Within r²SCAN, trigonal ordered Cd0.5Mg0.5Te (P3m1) is found to have a calculated bandgap of 1.8 eV.
Within PBEsol, monoclinic PdSeS(0 1 0) surface (P2_1/c) (thickness t = 5.7 Å) is found to have a surface energy γ of 0.4 J m⁻².
When HfTiO4 (orthorhombic, Pbcn) is measured, the optical gap is 3.42 eV (film, annealed, indirect allowed transition, XPS Hf:Ti 0.38:0.62, optical absorption). The (100) surface of HfTiO4 (I-4m2) (7.8 Å film) was studied in HSE06, where its calculated bandgap equals 4.7 eV.
The neutral V_O defect in orthorhombic Ti2N2O (Cmc2_1) (30-site supercell) was studied in r²SCAN0, where its calculated widest band gap in the vicinity of the Fermi level equals 2.181 eV and its calculated HOMO-LUMO gap equals 2.145 eV.
monoclinic GaGdO3(0 0 1) surface (C2/m) (thickness t = 11.6 Å) was studied in PBEsol, where its surface energy γ equals 1.7 J m⁻².
Within SevenNet-0+D3(BJ) (machine-learned potential), rhombohedral BiLiO3(11-20) surface (R-3c) (thickness t = 5.5 Å) is found to have a surface energy γ of 1.2 J m⁻².
The neutral V_Al defect in trigonal Al2Ti4CN (P-3m1) (32-site supercell) was studied in PBE, where its avg. 1NN radial relaxation around the defect (+ outward, − inward) equals -0.001 Å and its largest displacement of a host atom equals 0.039 Å.
Within rSCAN, monoclinic Cd4CaBaSb4 (P2/m) is found to have a mean density of states in a window of roughly ±0.4 eV centred on EF of 0.030 states/eV per atom.
The neutral V_Mo defect (site 2 of 3) in orthorhombic Mo3PtSe8 (Pmm2) (24-atom cell, chemical potentials of the pure elements) was studied in rVV10, where its E_form equals 2.0 eV.
Within PET-OMat-S (machine-learned potential), hexagonal Ni2AsBi (P-6m2) is found to have a lowest optical-branch frequency at the BZ center (negative for an imaginary mode) of 111.5 cm⁻¹.
The (11-20) surface of MgZn2S2Se (P3m1) (5.9 Å film) was studied in PBE, where its E_vac − E_CBM equals 3.5 eV.
Within PBE, the (11-20) surface of Al2PAs (P3m1) (7.9 Å film) is found to have an average nearest-neighbor distance of 2.374 Å, a slab thickness d between the centres of the outermost atoms of 6.576 Å and a shortest nearest-neighbor distance of 2.322 Å.
Within LDA, monoclinic Ga2S3(0 1 0) surface (Cc) (thickness t = 12.8 Å) is found to have a valence band maximum below the vacuum level of 5.9 eV.
Within HSEsol, trigonal ordered Ge0.25Si0.75 (P3m1) is found to have a calculated widest band gap in the vicinity of the Fermi level of 0.812 eV and a calculated HOMO-LUMO gap of 0.812 eV.
Within PBEsol, tetragonal SnZnCo2 (P4/mmm) is found to have a mean density of states in a window of roughly ±0.2 eV centred on EF of 0.658 states/eV per atom, a ⟨vF⟩ of 2.589 10⁵ m/s, an electron spin polarization in an energy window around EF of 10.79 % and a largest single-site spin moment (m_max) of 0.184 Bohr magnetons.
In the lab, ZrBaO3 (Pm-3m) shows a volume of 14.73 Å³/atom (diffraction). Within optB88-vdW, cubic perovskite ZrBaO3 is found to have an atomic volume of 15 Å^3/atom.
Within vdW-DF-cx, orthorhombic NiPtZr2(0 1 0) surface (Amm2) (thickness t = 6.7 Å) is found to have a work function Φ of 3.2 eV.
Within PBEsol, Ga substituting for Si (next to 3 N and 1 O) in BaSi6N8O (Cm) (1 in 12) (remark: doubtful: it relaxed to a cell whose proportions differ from the given one's by over 8%) is found to have a ΔE_sub of 4.0 eV.
The neutral Sn_Ge defect in rhombohedral ordered Sn0.5Ge0.5 (R-3m) (28-site supercell) was studied in PBE, where its mean density of states in a window of roughly ±0.4 eV centred on EF equals 0.081 states/eV per atom.
Within HSE06@PBE, rhombohedral AlGa2InO6 (R3) is found to have a calculated widest band gap in the vicinity of the Fermi level of 4.321 eV and a calculated HOMO-LUMO gap of 4.321 eV.
Within LAK, the B_Si defect in alpha-quartz SiO2 (1 of 9 replaced) is found to have a total spin magnetic moment of the cell of 1 Bohr magnetons and a largest single-site spin moment (m_max) of 0.280 Bohr magnetons.
tetragonal Ni2LuB2C (I4/mmm) was studied in PET-OMat-S (machine-learned potential), where its atomic volume equals 11 Å^3/atom.
Within PBE, the Sb_Sn defect in cubic SnTiBa2O6 (Fm-3m) (1 of 4 replaced) (remark: doubtful) is found to have a total spin magnetic moment of the cell of 0.406 Bohr magnetons and a largest single-site spin moment (m_max) of 0.102 Bohr magnetons.
monoclinic Cr3NbC4 (C2/m) was studied in PBE, where its ΔEf equals 0.0 eV per atom.
Within PBEsol, the (11-20) surface of Cd3HgSeTe3 (R3m) (4.5 Å film) is found to have an average nearest-neighbor distance of 2.685 Å, a slab thickness d between the centres of the outermost atoms of 2.958 Å and a shortest nearest-neighbor distance of 2.568 Å.
A sheet of HfZr3Sn4Se16 was studied in PBEsol, where its work function Φ equals 5.9 eV.
As measured, GeO2 (P42/mnm) has a formation enthalpy of -580.1 kJ/mol (298.15 K). Within PBEsol+D3(BJ), rutile GeO2 (P4_2/mnm) (remark: doubtful: it includes the strain energy of another functional's geometry) is found to have a ΔEf of -1.8 eV per atom.
Within rev-vdW-DF2, a nanosheet of trigonal HfSTe (P3m1) (number of layers: 3) (remark: doubtful) is found to have a work function Φ of 4.7 eV.
monoclinic Sn3Pb3S5Se (Cm) was studied in PET-MAD-S 1.6 (machine-learned potential), where its ΔEf equals -0.6 eV per atom.
Within PBEsol, tetragonal Ta2N (I4_1/amd) is found to have an atomic volume of 13 Å^3/atom.
Within r²SCAN, the neutral N_i defect in fcc Cu (27-site supercell) is found to have a mean density of states in a window of roughly ±0.4 eV centred on EF of 0.297 states/eV per atom.
Within MACE-MPA-0 (machine-learned potential), rhombohedral SnPb4S2Te3 (R-3m) is found to have a C44 of 31.80 GPa, a Poisson's ratio from the Hill-averaged bulk and shear moduli of 0.282, a vL (polycrystal) of 3.081 km s⁻¹, an isotropic aggregate VS of 1.697 km s⁻¹ and a θD from elastic constants of 178.4 K.